DFT results

Compound & Symmetry & System & expt. & Theory & Remark & Result \\
\hline
Ir$_{3}$V & I4/mmm & copper incorporated on the iridium sublattice (site 2 of 2), 1 in every 24 substituted & - & r2SCAN & - & length of lattice vector a 3.820 Å; c-axis lattice parameter 7.567 Å; avg. dopant–NN distance (12 neighbors) 2.700 Å; change in average atomic volume -0.374 % \\
Zr$_{2}$HfN$_{3}$ & Immm & carbon incorporated on the nitrogen sublattice (site 1 of 2), 16.7% C-doped & - & PBE & doubtful: the k-mesh, or the interpolation on it, may be too coarse & density of states within about 0.4 eV of the Fermi energy 0.284 states/eV per atom \\
TiTa$_{2}$C$_{3}$(001) surface & Immm & 14.1 Å slab & - & PBEsol & - & work function Φ 3.84 eV \\
Hf$_{3}$S$_{5}$Se & Cm & freestanding sheet, 2 monolayers & - & PBE+D3(BJ) & - & energy of cleavage 0.41 J m⁻² \\
CoFe$_{2}$VN & Pmmm & - & - & MACE-MPA-0 (machine-learned potential) & - & mixing energy relative to VFe$_{3}$N and VCo$_{3}$N in the P4/mmm structure 10.57 meV/atom \\
cadmium (Cd) & I4/mmm & (001) facet, 7.2 Å slab & Cd (phase not stated): mean surface energy = 0.67 J/m² (573 K) & LDA & doubtful: it includes the strain energy of another functional's geometry & surface energy γ 1.07 J m⁻² \\
Ga2Al2Sb3P & P3m1 & - & - & LDA & - & computed band gap 0.00 eV \\
ScAlP2 & P3m1 & (11-20) surface, 8.0 Å film & - & PBEsol & - & ionization potential 5.06 eV \\
tantalum pentoxide (Ta$_{2}$O$_{5}$) & Cmmm & (110) facet, 11.1 Å slab & - & optB88-vdW & - & ionization potential 6.49 eV \\
Ge$_{2}$SeTe & P2$_{1}$/m & - & - & rev-vdW-DF2 & - & length of lattice vector a 4.258 Å; cell length b 4.089 Å; c-axis lattice parameter 11.81 Å; density ρ 5.716 g cm⁻³; average nearest-neighbor distance 2.690 Å; β (conventional cell) 96.13 degrees \\
PbHfBa$_{2}$O$_{6}$ & P4/mmm & - & - & MACE-MPA-0 (machine-learned potential) & - & volume per atom 15.6 A^3/atom \\
K2PtCl6-type rubidium hexachlorotitanate(111) surface & - & 22.8 Å slab & - & PBEsol & - & surface energy γ 0.07 J m⁻² \\
ZrHfSc$_{4}$O$_{10}$ & Pm & neutral oxygen monovacancy (next to 2 Sc and 1 Zr), 32-atom host supercell & - & PBEsol & - & average displacement of first-nearest-neighbor atoms away from the defect site 0.023 Å; maximum atomic displacement in the host lattice 0.107 Å \\
chromium nitride (CrN) & I4/mmm & - & CrN (orthorhombic antiferromagnetic, Pnma): ordered moment = 2.36 μB (for Cr, neutron diffraction) & PBE & - & maximum site-projected spin moment 2.065 μ_B \\
Ga2SeS & P-6m2 & Cd substituting for Ga (next to 1 Ga and 3 S), 1 in 16 & - & optB88-vdW & doubtful & net spin magnetisation per cell 0.188 μ_B; maximum site-projected spin moment 0.020 μ_B \\
CaLi$_{2}$Si(110) surface & P4/mmm & 7.5 Å slab & - & PBEsol+D3(BJ) & doubtful: it includes the strain energy of another functional's geometry & surface energy γ 0.71 J m⁻² \\
ZnHg$_{4}$Te$_{5}$(100) surface & Imm2 & 9.0 Å slab & - & LDA & - & EA 4.29 eV \\
Nb$_{3}$TaLi$_{2}$Na$_{2}$O$_{12}$ & R3 & - & - & MACE-MPA-0 (machine-learned potential) & - & VRH shear modulus G 47.69 GPa; Hill-averaged Young's modulus 121.4 GPa; C$_{11}$ 162.6 GPa; C$_{12}$ 44.58 GPa; C$_{13}$ 51.45 GPa; C$_{33}$ 185.2 GPa \\
Ti6TaNbSi8 & Cmmm & - & - & PW91 & doubtful: it includes the strain energy of another functional's geometry & mixing energy relative to Ti$_{3}$TaSi$_{4}$ and Ti$_{3}$NbSi$_{4}$ in the Pmmm structure 0.007 meV/atom \\
M'-YTaO4 & P2/c & (010) surface, 5.5 Å film & - & r2SCAN & - & EA 2.82 eV \\
ZnCdS$_{2}$(11$\bar{2}$0) surface & P3m1 & 3.9 Å slab & - & PBE & - & surface energy γ 0.24 J m⁻² \\
Zn$_{6}$Hg$_{4}$Te$_{5}$SSe$_{4}$ & Pm & - & - & PBE & - & average bond length from S to its 4 closest atoms 2.467 Å; average bond length from Te to its 4 closest atoms 2.736 Å \\
Mo$_{2}$TiWS$_{8}$ & P$\bar{6}$m2 & neutral interstitial hydrogen atom, 36-atom host supercell & - & GFN1-xTB (tight binding) & - & density of states within about 0.4 eV of the Fermi energy 0.460 states/eV per atom \\
GeBi2Te4 & R-3m & sheet, 1 layer & - & vdW-DF-cx & - & E$_{f}$ -0.16 eV/atom \\